First-principles data

According to Tersoff (force field), zinc-blende ZnO (-1.5% biaxial strain parallel to (111), zero out-of-plane strain) (remark: without LO-TO splitting) has a top optical phonon of 691 cm-1. In the lab, ZnO (P63mc) shows a highest zone-centre phonon of 552 cm⁻¹ (the silent B1 mode, at 10 K, by inelastic neutron scattering, on a single crystal). At the GGA-PBEsol level, Ba2SrPb3O9 in #6 shows an energy of formation of -1.73 eV/atom. At the PBE+D3(BJ) level, rock-salt strontia in #225 shows a calculated band gap of 3.27 eV. When it is measured, the band gap is 5.8 eV. At the PBE+D3(BJ) level, InGa2N3 in #156 (+2% biaxial strain parallel to (0001), zero out-of-plane strain) shows a calculated band gap of 0.48 eV. According to GGA-PBEsol, CrMoCN in #8 has a volume of 9.5 Å³/atom. At the r²SCAN level, iron diantimonide (FeSb2) in #140 shows a density of states within about 0.2 eV of the Fermi level of 0.563 states/eV per atom and a largest spin moment on one atom of 2.384 μB. At the GGA-PBEsol level, CsCl-type IrAl shows a bulk modulus of 250 GPa. At the GGA-PBEsol level, CuCoPtNi in #47 shows a density of states within about 0.2 eV of the Fermi level of 1.366 states/eV per atom, a spin polarisation near the Fermi level of -65.54 % and a largest spin moment on one atom of 1.795 μB. According to GGA-PBEsol, In3AlP4 in P3m1 has a mean electron mass of 0.10 m_e. At the r²SCAN level, magnesium metasilicate (MgSiO3) in #155 shows a volume of 8.6 Å³/atom. Experiment gives MgSiO3 (Pbca) a volume of 10.39 Å³/atom (diffraction). At the GGA-PBE level, InGaAlAs3 in #8 shows a hole mass (harmonic mean over directions) of 0.108 m_e. At the r²SCAN+D3(BJ) level, Al2NP in #160 (Pm configuration, 50% heteroatomic pairs) shows an energy relative to the R3m order of 0.000 meV/atom. According to LDA, Cs2Ge2Cl5Br in Cmmm has a calculated band gap of 0.48 eV. According to GGA-PBEsol, Ge5Si in #156 ((0001) plane strained biaxially by -2%) (remark: without LO-TO splitting) has a top optical phonon of 407 cm-1. According to HSE03, zinc tin nitride (ZnSnN2) in #31 (remark: doubtful: it includes the strain energy of another functional's geometry) has an energy relative to the Pna21 order of 105.8 meV/atom. According to GGA-PBE, an atomically thin sheet of MoReS4 has a density of states within about 0.2 eV of the Fermi level of 0.498 states/eV per atom.